{"formula": "PtMo", "sg": "P-6m2", "xc": "SevenNet-l3i5 (machine-learned potential)", "atomic volume [A^3/atom]": 15.6}
{"formula": "Nb2CaBaO6", "sg": "P4/mmm", "case": "under biaxial strain of -3% in the (001) plane", "xc": "r²SCAN", "mean density of states in a window of roughly ±0.2 eV centred on EF [states/eV per atom]": 0.239}
{"formula": "Cu2PtAl", "sg": "P2/m", "xc": "GGA-PBE", "remark": "without LO-TO splitting", "highest-frequency Γ mode without LO–TO splitting [cm^-1]": 310}
{"formula": "rock-salt niobium nitride", "xc": "revPBE", "ν (Hill average)": 0.311, "isotropic aggregate VP [km s⁻¹]": 7.603, "isotropic aggregate VS [km s⁻¹]": 3.983, "Debye temperature from elastic constants [K]": 597.9, "measured": "Poisson's ratio 0.26 (sound velocity), Debye temperature 363 K (calorimetric, heat capacity); NbN (hexagonal epsilon-NbN, P63/mmc): longitudinal speed of sound 8.77 km/s (ceramic, 300 K, ultrasonic interferometry), transverse speed of sound 4.91 km/s (ceramic, 300 K, ultrasonic interferometry)"}
{"formula": "nickel oxide", "sg": "R-3m", "xc": "LAK", "largest local spin magnetic moment μ_spin [μ_B]": 1.602, "measured": "ordered moment 2 μB (rhombohedral, for Ni, neutron diffraction)"}
{"formula": "NbZr3C4", "sg": "R-3m", "case": "under biaxial strain of +1% in the (0001) plane", "xc": "GGA-PBE", "εzz (z normal to the (0001) plane) [%]": -0.573}
{"formula": "Ni2PtMn", "sg": "Pmm2", "case": "under biaxial strain of -2.4% in the (010) plane", "xc": "PW91", "net magnetization [Bohr magnetons per atom]": 1.17}
{"formula": "AgGaSSe", "case": "sheet, on the lattice of InGaSSe", "xc": "GGA-PBE", "remark": "doubtful", "E_vac − EF [eV]": 5.37}
{"formula": "cubic CsPbCl3", "sg": "Pm-3m", "case": "-1.6% biaxial strain in the (111) plane", "xc": "PET-OMat-S (machine-learned potential)", "strain-induced change in total energy [meV/atom]": 1.436, "avg. in-plane stress (+ = tension) [GPa]": -0.370}
{"formula": "MgZnO2", "sg": "R3m", "case": "+1.2% biaxial strain in the (0001) plane", "xc": "r²SCAN", "unit cell dimension a [Å]": 3.266, "cell length c [Å]": 15.57, "mass per unit volume [g/cc]": 4.213, "nearest-neighbor distance averaged over all atoms [Å]": 1.975, "d_min(Zn–first shell) [Å]": 1.974, "maximum first-shell bond length around zinc [Å]": 1.994}
{"formula": "BYNO", "sg": "Fm-3m", "xc": "GGA-PBE", "remark": "without LO-TO splitting", "highest-frequency Γ mode without LO–TO splitting [cm^-1]": 775, "measured": "highest zone-centre phonon 806 cm⁻¹ (powder, Raman)"}
{"formula": "TlSbGe2N4", "sg": "I-4", "xc": "MACE-MPA-0 (machine-learned potential)", "remark": "without LO-TO splitting", "highest-frequency Γ mode without LO–TO splitting [cm^-1]": 661}
{"formula": "In2Sc3YN6", "sg": "Cm", "case": "uniaxially strained by -2.25% along [100], zero transverse strain", "xc": "WC", "me* [m_0]": 0.35}
{"formula": "B20 nickel monosilicide", "case": "uniaxial [111] strain of -1.5%", "xc": "GGA-PBE", "strain-induced change in total energy [meV/atom]": 1.608, "uniaxial stress (+ tensile, − compressive) [GPa]": -2.741}
{"formula": "In2NP", "sg": "P-6m2", "xc": "rVV10", "average Fermi velocity [10⁵ m/s]": 2.237}
{"formula": "Co3FeB4", "sg": "Pm", "xc": "GGA-PBEsol", "D(EF) [states/eV per atom]": 0.392, "degree of spin polarisation around EF [%]": -3.52, "largest local spin magnetic moment μ_spin [μ_B]": 0.667}
{"formula": "AlGa3P3Sb", "sg": "Amm2", "xc": "PET-MAD-S 1.6 (machine-learned potential)", "lowest zone-center optical phonon frequency (negative if imaginary) [cm^-1]": 56.56}
{"formula": "Co10Ti2Nd", "sg": "Immm", "xc": "GGA-PBE", "unit cell dimension a [Å]": 4.688, "lattice parameter b [Å]": 8.391, "cell length c [Å]": 8.559}
{"formula": "AlB2N2Sb", "sg": "Cm", "xc": "r2SCAN+rVV10", "theoretical band gap [eV]": 0.52}
{"formula": "SnGe2SeTe2", "sg": "P3m1", "xc": "HSE06@PBE", "theoretical band gap [eV]": 0.51}
{"formula": "Zn3S2Se", "sg": "P3m1", "xc": "r²SCAN", "unit cell dimension a [Å]": 3.874, "cell length c [Å]": 18.99, "mass per unit volume [g/cc]": 4.564, "nearest-neighbor distance averaged over all atoms [Å]": 2.355, "d_min(Se–first shell) [Å]": 2.410, "maximum first-shell bond length around selenium [Å]": 2.452}
{"formula": "ordered CdSe0.5Te0.5", "sg": "Amm2", "xc": "MACE-MPA-0 (machine-learned potential)", "formation energy from the elements [eV per atom]": -0.41}
{"formula": "ordered Ga0.5Al0.5P", "sg": "R3m", "case": "under +1.2% shear between [0001] and [1-100]", "xc": "GLLB-SC", "orientationally averaged effective hole mass (harmonic average) [m_0]": 0.344}
{"formula": "SnSr2GeF8", "sg": "P4mm", "case": "in the unit cell of Ba2SnGeF8", "xc": "vdW-DF-C09", "me* [m_0]": 0.85}